Computed values

formula & symmetry & expt. & theory & result \\
\hline
ThOTe & P4/nmm & optical gap 1.45 eV (at an unstated temperature, by optical absorption, on a single crystal) & HSE06 hybrid DFT & computed E$_g$ (direct) 1.42 eV \\
BaBeGeO4 & Cm & - & HSE06 hybrid DFT & computed E$_g$ (direct) 5.88 eV \\
RbCdIn$_2$P$_3$ & P6$_3$/mmc & - & HSE06 hybrid DFT & computed E$_g$ (direct) 0.59 eV \\
VO$_2$F & Pmmn & - & HSE06 hybrid DFT & computed E$_g$ (direct) 3.26 eV \\
Be$_2$HBO$_3$F$_2$ & P1 & - & HSE06 hybrid DFT & computed E$_g$ (direct) 8.07 eV; density 2.07 g cm⁻³; signed distance to the hull of all other phases (positive above) 48 meV atom⁻¹ \\
AgPbSeF & Cmme & - & HSE06 hybrid DFT & computed E$_g$ (direct) 2.12 eV \\
Li3TlO2 & C2/m & - & r2SCANh & computed E$_g$ (direct) 2.33 eV; density 5.71 g cm⁻³; signed distance to the hull of all other phases (positive above) 23 meV atom⁻¹ \\
K$_2$ZnSe$_2$ & Ibam & band gap 3.4 eV (powder, diffuse reflectance) & HSE06 hybrid DFT & computed E$_g$ (direct) 3.30 eV \\
GaBr & Pnma & - & HSE06 hybrid DFT & computed E$_g$ (direct) 1.98 eV \\
CsKTe$_3$ & Cmc2$_1$ & - & HSE06 hybrid DFT & computed E$_g$ (direct) 1.07 eV \\
As$_4$O$_3$S$_3$ & R-3 & - & r2SCAN+D4 & computed E$_g$ (direct) 2.62 eV \\
Rb$_2$TlAlF$_6$ & Fm-3m & - & HSE06 hybrid DFT & computed E$_g$ (direct) 6.69 eV; density 4.75 g cm⁻³; signed distance to the hull of all other phases (positive above) 12 meV atom⁻¹ \\